First-principles data

| Crystal | Space group | Theory | Remark | Result | measured |
|---|---|---|---|---|---|
| MnGeF6 | R-3 | r2SCAN+U shifted to the HSE06 gap | - | onset of direct absorption at 1 per μm 5.89 eV; computed onset above band gap 0.68 eV; onset of direct absorption at 10 per μm 6.72 eV; direct absorption at 589 nm 0.00 per μm; efficiency of an ideal solar cell 0.5 μm thick by direct absorption 0.0 % | - |
| Mg4VO5 | #87 | r2SCAN + spin-orbit coupling | - | orbital moments (spins along c, V) -0.023 μB; orbital moments (spins along a, V) -0.022 μB | - |
| C14 ScFe2 | P63/mmc | r²SCAN | - | log moment slope with log volume 0.95; hydrostatic bulk modulus 111 GPa | - |
| C17H15CuNO4 | #2 | r2SCAN+rVV10 shifted to the HSE06 gap | - | refractive index at long wavelengths 1.75; electronic permittivity 3.07; refractive index at 589 nm 1.80; birefringence at long wavelengths 0.385; birefringence at 589 nm 0.430; Abbe number 24 | - |
| BaGa3Sn | #107 | r²SCAN | - | plasma frequency 4.78 eV; rms Fermi velocity 9.72 ×10⁵ m/s; resistivity times mean free path 23.0 ×10⁻¹⁶ Ω m²; lowest plasma frequency 1.92 eV; highest plasma frequency 5.70 eV; resistivity times mean free path along best axis 16.7 ×10⁻¹⁶ Ω m² | - |
| AgBi2O3F | #11 | r2SCAN+rVV10 | - | elastic constant (C11) 79.5 GPa; elastic constant (C12) 40.9 GPa; elastic constant (C13) 47.7 GPa; elastic constant (C22) 149 GPa; elastic constant (C23) 50.7 GPa; elastic constant (C33) 71.6 GPa | - |
| Ni2S | C2/c | r²SCAN | - | volume 12.6 Å³/atom | - |
| MnVTe4 | #10 | r2SCAN + spin-orbit coupling | - | magnetic anisotropy constant 1.51 MJ/m³; magnetic anisotropy energy 0.76 meV per magnetic atom; magnetic anisotropy field 11 T; magnetic hardness parameter 4.16; bound on the energy product 22 kJ/m³; spin magnetisation 0.33 T | - |
| Sr2Pd3ZnGe4 | #115 | r²SCAN | metallic, and in good metals electrons carry most of the heat | bulk over shear modulus 2.73; longitudinal sound speed 4.27 km/s; transverse sound speed 2.12 km/s; mean sound speed 2.38 km/s; Debye temperature 262 K; minimum lattice thermal conductivity 0.65 W/(m K) | - |
| Ba3CoO4 | #15 | r2SCAN+U shifted to the HSE06 gap | - | refractive index at 589 nm (at 29° from a) 2.03; refractive index at 589 nm (at 57° from c) 2.04; refractive index at 589 nm (along b) 2.06 | - |
| tantalum dioxide | #88 | HSE06 | - | computed band gap 1.37 eV | TaO2 (P42/mnm): band gap = 0.3 eV (film, spectroscopic ellipsometry) |
| CsLa(SeO4)2 | #147 | r2SCAN shifted to the HSE06 gap | - | refractive index at 589 nm (across c) 1.62; refractive index at 589 nm (along c) 1.65 | - |
| CsNa4Br5 | #12 | r2SCAN+rVV10 | - | field gradient Vzz (Cs) -9.85 ×10²¹ V/m²; field gradient's asymmetry (Cs) 0.57; quadrupole coupling size (Cs) 0.817 MHz; highest NQR line (Cs) 0.169 MHz | - |
| TlAc2US6 | #146 | r2SCAN+rVV10 | - | distance to the next valence band of its spin 0.16 eV | - |
| Pd3Zn3Al2 | P-62m | r²SCAN | - | states at the Fermi level per eV per atom of its element (Pd 4d) 0.17; states at the Fermi level per eV per atom of its element (Zn 3d) 0.005; states at the Fermi level per eV per atom of its element (Al 3p) 0.35 | - |
| rhodium vanadate | #65 | r²SCAN | - | colour CIELAB (L*) 67; colour CIELAB (a*) 5; colour CIELAB (b*) 8; colour CIELAB (C*) 10 | - |